Simulation summary

Sn3Ge4Si3 in Cm was studied in HSEsol, where its calculated band gap equals 0.65 eV.
Within Stillinger-Weber (force field), a sheet of ordered W₀.₅Mo₀.₅S₂ (remark: without LO-TO splitting) is found to have a top optical phonon of 498 cm⁻¹.
MnFePt2Ni4 in C2/m (+2.25% uniaxial strain along [001]) was studied in RPBE, where its net moment equals 1.23 μB per atom.
Within DFT (PBEsol), N₆Nb₅ in P6₃/mcm, No. 193 (+1% biaxial strain in the (11-20) plane) is found to have a volume of 11.0 Å³ per atom. Measurements on unstrained N6Nb5 (P63/mcm) find a volume of 11.02 Å³/atom (diffraction).